Calculated properties

DFT-PBEsol run on BaSiO3 (space group Amm2) finished: lattice constant a = 3.192 Å, lattice constant b = 6.334 Å, lattice constant c = 6.505 Å, density = 5.389 g/cm³, mean distance to the nearest neighbour = 1.863 Å; vs observed: BaSiO3 (orthorhombic, P212121): density 4.399 g/cm³ (298 K)
PBE+D3(BJ) run on trigonal ordered W₀.₅Mo₀.₅Se₁.₇₅Te₀.₂₅ (space group P3m1, No. 156), (0001) biaxial strain, ε = -1.5% finished: lattice constant a = 3.255 Å, lattice constant c = 25.93 Å, density = 8.651 g/cm³, mean distance to the nearest neighbour = 2.540 Å, shortest distance from Mo to its first shell of neighbours = 2.514 Å, longest distance from Mo to its first shell of neighbours = 2.695 Å
DFT-PBE run on cubic zirconium oxide, under 7.5 GPa pressure finished: lattice constant a = 5.068 Å, density = 6.289 g/cm³, mean distance to the nearest neighbour = 2.194 Å, shortest distance from O to its first shell of neighbours = 2.194 Å, longest distance from O to its first shell of neighbours = 2.194 Å, change in volume = -2.941 %; vs observed: ZrO2 (cubic, Fm-3m) at ambient pressure: density 5.89 g/cm³ (single crystal, synthetic gem cubic zirconia); ZrO2 (fluorite, Fm-3m) at ambient pressure: a = 5.07 Å
DFT-PBEsol run on hexagonal SnNaP (space group P6₃mc, No. 186) finished: lattice constant a = 3.865 Å, lattice constant c = 11.64 Å, density = 3.809 g/cm³, mean distance to the nearest neighbour = 2.711 Å; vs observed: a = 3.882, c = 11.68 Å (298 K, powder XRD)
DFT-PBEsol run on orthorhombic SnCu₂Ag (space group Pmm2, No. 25), ε_[001] = -2.25%, uniaxial finished: lattice constant a = 4.445 Å, lattice constant b = 5.650 Å, lattice constant c = 4.877 Å, density = 9.590 g/cm³, mean distance to the nearest neighbour = 2.714 Å, shortest distance from Ag to its first shell of neighbours = 2.687 Å
PBE+D3(BJ) run on trigonal ZrVS₂Se₂ (space group P3̄m1, No. 164), (0001) biaxial strain, ε = +3% finished: lattice constant a = 3.595 Å, lattice constant c = 11.19 Å, density = 4.830 g/cm³, mean distance to the nearest neighbour = 2.548 Å, shortest distance from V to its first shell of neighbours = 2.434 Å, longest distance from V to its first shell of neighbours = 2.434 Å
DFT-PBE run on tetragonal RuSmSi (space group P4/nmm, No. 129) finished: lattice constant a = 4.256 Å, lattice constant c = 6.802 Å, density = 7.533 g/cm³, mean distance to the nearest neighbour = 2.645 Å; vs observed: a = 4.183, c = 6.686 Å (diffraction)
DFT-PBEsol run on rhombohedral NiCoO₃ (space group R3̄, No. 148), (0001) biaxial strain, ε = -3% finished: lattice constant a = 4.638 Å, lattice constant c = 13.43 Å, density = 6.596 g/cm³, mean distance to the nearest neighbour = 1.848 Å, shortest distance from O to its first shell of neighbours = 1.838 Å, longest distance from O to its first shell of neighbours = 1.976 Å
DFT-PBEsol run on Ge3N4 (space group P31c) finished: lattice constant a = 8.223 Å, lattice constant c = 5.946 Å, density = 5.225 g/cm³, mean distance to the nearest neighbour = 1.834 Å, shortest distance from Ge to another atom = 1.827 Å; vs observed: a = 8.202, c = 5.941 Å (α), density 5.25 g/cm³ (α)
rev-vdW-DF2 run on orthorhombic ordered Sn₀.₅Ge₀.₅Se (space group Pmc2₁, No. 26) finished: lattice constant a = 4.032 Å, lattice constant b = 4.447 Å, lattice constant c = 11.34 Å, density = 5.706 g/cm³, mean distance to the nearest neighbour = 2.636 Å, shortest distance from Sn to its first shell of neighbours = 2.803 Å
PBE+D3(BJ) run on In2SbI (space group P63mc), -1% biaxial strain in the (0001) plane finished: lattice constant a = 4.547 Å, lattice constant c = 17.67 Å, density = 5.021 g/cm³, mean distance to the nearest neighbour = 2.920 Å, shortest distance from I to its first shell of neighbours = 3.139 Å, longest distance from I to its first shell of neighbours = 3.139 Å
DFT-PBEsol run on trigonal Al₂Ni (space group P3̄m1, No. 164) finished: lattice constant a = 2.782 Å, lattice constant c = 6.054 Å, density = 4.612 g/cm³, mean distance to the nearest neighbour = 2.453 Å
DFT-PBE run on orthorhombic NiPdPtFe (space group Pmmm, No. 47), ε_[001] = +2%, uniaxial finished: lattice constant a = 3.653 Å, lattice constant b = 3.826 Å, lattice constant c = 3.943 Å, density = 12.54 g/cm³, mean distance to the nearest neighbour = 2.645 Å, shortest distance from Pd to its first shell of neighbours = 2.645 Å
DFT-r2SCAN run on monoclinic Sn₄Au₂NiCo (space group P2/m, No. 10), (100) biaxial strain, ε = +2% finished: lattice constant a = 5.225 Å, lattice constant b = 4.204 Å, lattice constant c = 7.261 Å, density = 10.27 g/cm³, mean distance to the nearest neighbour = 2.625 Å, shortest distance from Au to its first shell of neighbours = 2.613 Å
DFT-r2SCAN run on monoclinic Al₃Ga₃As₅Sb (space group Cm, No. 8), (001) biaxial strain, ε = -1% finished: lattice constant a = 20.93 Å, lattice constant b = 4.031 Å, lattice constant c = 7.068 Å, density = 4.637 g/cm³, mean distance to the nearest neighbour = 2.455 Å, shortest distance from Sb to its first shell of neighbours = 2.572 Å
DFT-PBE run on monoclinic hafnium dioxide (space group P2₁/c, No. 14), ε_[100] = +1.5%, uniaxial finished: lattice constant a = 5.245 Å, lattice constant b = 5.189 Å, lattice constant c = 5.339 Å, density = 9.779 g/cm³, mean distance to the nearest neighbour = 2.099 Å, longest distance from O to its first shell of neighbours = 2.263 Å; vs observed: HfO2 (P21/c): a = 5.117, b = 5.175, c = 5.291 Å (on the paper's own axes); unstrained HfO2 (monoclinic, P21/c): density 10.3 g/cm³ (powder)